Ba2ScTaO6 (Fm-3m): calculated and measured properties

Band gap. In the lab it is 4.66 eV (powder, diffuse reflectance). Calculations give 3.07 eV with DFT-LDA, 3.29 eV with TPSS and 3.12 eV with DFT (PBE).

Lattice constant a. Experiment gives 8.226 Å (powder, synchrotron X-ray diffraction) and 8.231 Å (X-ray powder diffraction). Calculations give 8.134 Å with DFT-LDA.